Computed values

## YIn₂Ga₂ (I4/mmm)
HSE06 results
cell volume per atom: 24.0 Å³ per atom

## Cs₂Ge₂O₃ (R3̄m)
r2SCAN results
cell volume per atom: 23.8 Å³ per atom

## ordered Ga₀.₇₅Al₀.₂₅N (P4̄3m), (001) in-plane biaxial strain of +2.4%
GFN1-xTB (tight binding) results
cell volume per atom: 13.1 Å³ per atom

## MgZr₂Sn (I4/mmm)
LDA results
cell volume per atom: 20.4 Å³ per atom

## Tl2CdZnF6 (P4/mmm), -1.2% biaxial strain in the (001) plane
HSE06 results
cell volume per atom: 16.0 Å³ per atom

## InGaSSe (P63mc)
MACE-MPA-0+D3(BJ) (machine-learned potential) results
cell volume per atom: 26.1 Å³ per atom

## CuBiS2 (I-42d)
PBEsol results
cell volume per atom: 23.5 Å³ per atom
experiment: CuBiS2 (Pnma): volume = 21.81 Å³/atom (diffraction)

## Mo₂VRh (P4/mmm)
OFR2 results
cell volume per atom: 14.4 Å³ per atom

## ordered Si₀.₅Ge₀.₅ (R3̄m), (112̄0) in-plane biaxial strain of +3%
r2SCAN results
cell volume per atom: 22.5 Å³ per atom

## BiSbTe₃ (P2₁/m)
PBEsol results
cell volume per atom: 34.6 Å³ per atom

## Ba₂Cu₂Cd₂S₅ (C2/m), +1% strain applied along the [001] axis
r2SCAN results
cell volume per atom: 23.3 Å³ per atom

## Ga₃BP₄ (P4̄m2), (001) in-plane biaxial strain of +1.5%
MACE-MPA-0+D3(BJ) (machine-learned potential) results
cell volume per atom: 18.0 Å³ per atom

## HfVB₄ (Pmmm), superlattice with 1/1 periodicity
TPSS results
cell volume per atom: 8.9 Å³ per atom

## ScZrRuPt (F4̄3m)
BLYP results
cell volume per atom: 18.5 Å³ per atom

## Mn₃Fe (Pm3̄m)
PBEsol results
cell volume per atom: 10.2 Å³ per atom

## VCuAl₂ (P4/mmm)
HISS results
cell volume per atom: 13.3 Å³ per atom

## AlP (P42/mnm)
SevenNet-0 (machine-learned potential) results
cell volume per atom: 21.3 Å³ per atom

## ordered TlGaS₁.₅Se₀.₅ (R3m)
SevenNet-l3i5+D3(BJ) (machine-learned potential) results
cell volume per atom: 28.4 Å³ per atom

## ordered YSe₀.₇₅S₀.₂₅ (Pm3̄m)
r2SCAN results
cell volume per atom: 23.2 Å³ per atom

## CoPd7 (Fm-3m)
HSE06 results
cell volume per atom: 14.8 Å³ per atom

## Sc₃FeRh₂ (P4/mmm)
HSE03 results
remark: doubtful
cell volume per atom: 16.9 Å³ per atom

## YZrAs₂ (C2/m)
HSE06 results
cell volume per atom: 22.0 Å³ per atom

## Ta5W3N8 (C2/m)
HSE06 results
cell volume per atom: 10.3 Å³ per atom

## RhCoAl2 (Fm-3m)
PBEsol results
cell volume per atom: 12.3 Å³ per atom